According to r²SCAN, InSc3N4 (Pmm2) (+3% biaxial strain in the (001) plane, other dimensions held) (remark: doubtful) has a harmonic mean of the directional hole effective masses of 0.414 m0. At the vdW-DF2 level, ScCaSrGeO6 (F-43m) shows a density of states N(E) averaged over approximately E_F ± 0.2 eV of 0.475 states/eV per atom. According to vdW-DF2, a freestanding sheet of gallium selenide (GaSe) (in-plane ε_xx = ε_yy = +1.5%) has a lowest q = 0 optical phonon frequency ν_opt (minus sign if imaginary) of 51.29 cm^-1. At the GFN1-xTB (tight binding) level, Ga6P4SbAs (Pm) shows a V/N of 23.7 Å³ per atom. According to HSE06@PBE, SnSi2O6 (C2) has a calculated bandgap energy of 5.06 eV. According to rVV10, Cr2Ti3N5 (C2/m) (under biaxial strain of +0.8% in the (010) plane) has a magnetization M of 0.40 Bohr magnetons per atom. According to MACE-MPA-0 (machine-learned potential), PtPdTe2Se2 (Pm) has a G_VRH of 21.89 GPa and a VRH Young's modulus of 58.04 GPa. According to HSE06@PBE, cubic perovskite lead metastannate (Pm-3m) has a calculated smallest direct gap of 4.148 eV. Experimentally, PbSnO3 (Fd-3m) has a band gap of 2.8 eV (powder, UV-vis diffuse reflectance).